Q: What does GGA-PBEsol give for AlGaAsSb [P3m1, trigonal] (at p = 4 GPa)?
A: The relative volume change is -5.663 %.

Q: What does DFT-LDA give for MgSc [Pm-3m]?
A: The average volume per atom is 21.6 Å3/atom.

Task: estimate the GFN1-xTB (tight binding) result for 3R-molybdenum disulfide [R3m, rhombohedral] (at p = 4 GPa) (remark: doubtful: it relaxed to a cell whose proportions differ from the given one's by over 8%).
Answer: average volume per atom 16.7 Å3/atom
Measurements on MoS2 (R3m) at ambient pressure find a volume of 17.68 Å³/atom (diffraction).

Q: What does DFT-LDA give for Ag3Cu3Sn2 [Pm] (+1.5% uniaxial strain along [010])?
A: The cell parameter a is 4.896 angstrom, the unit-cell edge length b is 4.534 angstrom, the lattice constant c is 5.628 angstrom, the ρ is 9.994 g/cm^3, the mean distance to the closest neighbouring atom is 2.708 angstrom and the minimum first-shell distance around Sn is 2.698 angstrom.

Task: estimate the SevenNet-0+D3(BJ) (machine-learned potential) result for Mo3WS8 [Pmm2, orthorhombic].
Answer: G_Hill 32.98 GPa, Young's modulus E in the Hill approximation 85.76 GPa and Poisson's ratio (Hill) 0.300

Task: estimate the revPBE result for TaAlCa2O6 [P4/mmm, tetragonal].
Answer: calculated band gap 1.87 eV

Task: estimate the DFT-LDA result for Bi4Au [Ccce, orthorhombic].
Answer: average volume per atom 28.7 Å3/atom

Task: estimate the r²SCAN result for calcite-type strontium carbonate.
Answer: average electron effective mass 0.69 m0

Q: What does GW (G₀W₀@PBE) give for Be2RbBO3F2 [R32, rhombohedral]?
A: The calculated band gap is 8.83 eV.
In the lab, it shows an optical gap of 8.18 eV (UV absorption edge).

Q: What does r²SCAN give for CdSbS2Br [C2/m, monoclinic] ([100] axis strained uniaxially by -3%)?
A: The cell parameter a is 12.68 angstrom, the unit-cell edge length b is 3.968 angstrom, the lattice constant c is 9.902 angstrom, the ρ is 5.045 g/cm^3, the mean distance to the closest neighbouring atom is 2.606 angstrom and the minimum first-shell distance around S is 2.488 angstrom.
In the lab, CdSbS2Br (C2/m) shows a = 12.938 Å (293.15 K, X-ray diffraction, on the paper's own axes).

Q: What does revPBE give for rock-salt CaTe [Fm-3m] (+2% uniaxial strain along [001], other dimensions held)?
A: The calculated smallest direct gap is 2.605 eV.

Q: What does DFT-LDA give for AlB3N3P [Pmm2, orthorhombic]?
A: The hole effective mass mh* harmonically averaged over directions is 0.910 m0.

Q: What does EAM (force field) give for Al5Ni [C2/m, monoclinic]?
A: The bulk elastic modulus is 98 GPa.

Task: estimate the GGA-PBE result for Ni4Y3Ge6 [P2_1/m, monoclinic].
Answer: average volume per atom 17.1 Å3/atom

Task: estimate the MACE-MPA-0+D3(BJ) (machine-learned potential) result for A-type gadolinium oxide ([11-20] axis strained uniaxially by -3%).
Answer: energy relative to the unstrained structure 3.099 meV per atom and uniaxial normal stress (compression negative) -2.276 GPa

Task: estimate the DFT-LDA result for Nb3Zr5 [Pm, monoclinic].
Answer: average volume per atom 19.8 Å3/atom

Task: estimate the Stillinger-Weber (force field) result for Hg4SSeTe2 [Cm, monoclinic].
Answer: bulk elastic modulus 49 GPa

Q: What does GGA-PBEsol give for CrNbTaC3 [Imm2, orthorhombic] (with the lattice vectors of TaNbWC3)?
A: The mean distance to the closest neighbouring atom is 2.174 angstrom and the mean Cr-site bond distance (CN = 6) is 2.182 angstrom.

Q: What does r²SCAN give for CaRb2H4 [I4/mmm, tetragonal] (-1% (110) biaxial strain)?
A: The hole effective mass mh* harmonically averaged over directions is 1.634 m0, the energy relative to the unstrained structure is 0.699 meV per atom and the average of the two in-plane principal stresses (tension taken as positive) is -0.443 GPa.

Q: What does PET-OMAD-S (machine-learned potential) give for Ta2Nb4AsP5 [Imm2] (-1.5% biaxial strain in the (001) plane)?
A: The average volume per atom is 15.6 Å3/atom.

Q: What does RPBE give for GaInO3 II (with the lattice vectors of LuGaO3)?
A: The average electron effective mass is 0.20 m0.

Q: What does DFT-LDA give for Ga3InTe4 [P3m1, trigonal] (remark: doubtful: the gap is so narrow that the bands may be inverted)?
A: The hole effective mass mh* harmonically averaged over directions is 0.095 m0.

Task: estimate the PBE+U result for NiCaSrF6 [Aea2, orthorhombic].
Answer: magnetization M 0.22 μ_B/atom

Task: estimate the SevenNet-0 (machine-learned potential) result for MgAg2SiS4 [I-4] (+3% biaxial strain in the (001) plane).
Answer: average volume per atom 22.6 Å3/atom

Task: estimate the GGA-PBEsol result for Sn2Ag3Li3 [Pmm2, orthorhombic] (+2% (001) biaxial strain).
Answer: DOS near EF (about ±0.2 eV) 0.252 states/eV per atom, energy relative to the unstrained structure 3.983 meV per atom and average of the two in-plane principal stresses (tension taken as positive) 1.958 GPa

Q: What does DFT-LDA give for Ta3Nb2VN6 [P3] (remark: doubtful: it includes the strain energy of another functional's geometry)?
A: The enthalpy of formation is -1.76 eV per atom.

Task: estimate the GLLB-SC result for HfTiPb2O6 [P4/mmm, tetragonal].
Answer: calculated band gap 3.23 eV

Q: What does rVV10 give for MoWSe4 [P-6m2]?
A: The G_Hill is 32.36 GPa, the Young's modulus E in the Hill approximation is 80.01 GPa, the second-order elastic constant C11 is 168.6 GPa, the second-order elastic constant C12 is 39.53 GPa and the second-order elastic constant C13 is 14.10 GPa.

Task: estimate the GFN1-xTB (tight binding) result for PbSnSi6 [R3m, rhombohedral].
Answer: bulk elastic modulus 46 GPa

Task: estimate the GGA-PBEsol result for a sheet of As2S3 (+2% uniaxial strain in its plane, at right angles to a shortest lattice vector).
Answer: calculated smallest direct gap 2.241 eV

Q: What does GGA-PBE give for NiCo2VSi2 [Pmc2_1, orthorhombic] (+2.4% (001) biaxial strain)?
A: The cell parameter a is 3.674 angstrom, the unit-cell edge length b is 6.932 angstrom, the lattice constant c is 5.656 angstrom, the ρ is 6.540 g/cm^3, the mean distance to the closest neighbouring atom is 2.326 angstrom and the minimum first-shell distance around Co is 2.242 angstrom.

Q: What does MACE-MPA-0 (machine-learned potential) give for TiCrCN [Cm, monoclinic] (+2% (001) biaxial strain)?
A: The energy relative to the unstrained structure is 8.362 meV per atom and the average of the two in-plane principal stresses (tension taken as positive) is 7.615 GPa.